DFT results

When alpha-NiMoO4 is calculated with MACE-MPA-0 (machine-learned potential), the atomic volume is 13 A^3/atom.

We ran MACE-MPA-0 (machine-learned potential) on chalcopyrite CdSiAs2 (at 1 GPa) and found that its atomic volume is 24 A^3/atom.

When Mo1 Te8 Ti1 W2 (P3m1, no. 156) is calculated with r2SCAN+rVV10, the atomic volume is 26 A^3/atom.

We ran PBEsol on Gd1 H1 O1 (R-3m, no. 166) and found that its atomic volume is 13 A^3/atom.

We ran CHGNet 0.3.0 (machine-learned potential) on Ga2PAs (P-4m2) and found that its atomic volume is 22 A^3/atom.

When Fe3Ir2PdNi6 (Pmm2) is calculated with PBEsol, the atomic volume is 12 A^3/atom.

When Fe1 Hf1 Rh1 Tl1 (F-43m, no. 216) is calculated with r2SCAN, the atomic volume is 16 A^3/atom.

When VMoP2 (P-6m2) is calculated with PET-MAD-S 1.6 (machine-learned potential), the atomic volume is 14 A^3/atom.

When Au2 F12 Mg1 (P-4m2, no. 115) (at 1.5 GPa) is calculated with LDA, the atomic volume is 13 A^3/atom.

When Ni2SnCuIn2 (P3m1) is calculated with MACE-MPA-0 (machine-learned potential), the atomic volume is 18 A^3/atom.

When Al1 Au3 Mg4 (R-3m, no. 166) is calculated with MS-PBEl, the atomic volume is 18 A^3/atom.

When La1 O6 Rh2 (P-31m, no. 162) is calculated with r2SCAN, the atomic volume is 13 A^3/atom.

When Mg1 Mn1 Nb6 (Pm-3, no. 200) (-1.6% uniaxial strain along [111]) is calculated with OFR2, the atomic volume is 17 A^3/atom.

We ran PET-OMat-S (machine-learned potential) on Ge1 Hg1 Se1 (P21/m, no. 11) (remark: doubtful: it relaxed to a cell whose proportions differ from the given one's by over 8%) and found that its atomic volume is 28 A^3/atom.

When Cd5 Hg2 S1 Te6 (Cm, no. 8) (-2.4% biaxial strain in the (001) plane) is calculated with Stillinger-Weber (force field), the atomic volume is 32 A^3/atom.

We ran PBEsol on cubic Hf3N4 (I-43d) (-2.4% uniaxial strain along [111]) and found that its atomic volume is 10 A^3/atom. As measured, unstrained Hf3N4 (I-43d) has a volume of 10.75 Å³/atom (diffraction).

When Fe3 Mn2 Pt3 (R3m, no. 160) (at 9 GPa) is calculated with r2SCAN, the atomic volume is 13 A^3/atom.

When ordered NbS1.5Te0.25Se0.25 (Pm, no. 6) is calculated with r2SCAN+D3(BJ), the atomic volume is 21 A^3/atom.

We ran PBEsol on Au3 Co1 (Pm-3m, no. 221) (remark: not the ground state) and found that its atomic volume is 16 A^3/atom.

We ran PET-OMat-S (machine-learned potential) on Pb2Mg3SnS6 (P3m1) and found that its atomic volume is 22 A^3/atom.

When Ru1 Si1 Zr1 (Pnma, no. 62) is calculated with r2SCAN, the atomic volume is 16 A^3/atom. Experimentally, Ru1 Si1 Zr1 (P-62m) has a volume of 15.78 Å³/atom (diffraction).

We ran PBEsol on Ba1 Ni3 O8 Ru1 (R-3m, no. 166) (remark: doubtful) and found that its atomic volume is 14 A^3/atom.

When Ni1 Pt4 Ru1 Si4 (Amm2, no. 38) is calculated with HSE06, the atomic volume is 14 A^3/atom.

We ran SevenNet-l3i5 (machine-learned potential) on Pb4GeS2Se3 (R-3m) (-0.5% biaxial strain in the (11-20) plane) and found that its atomic volume is 27 A^3/atom.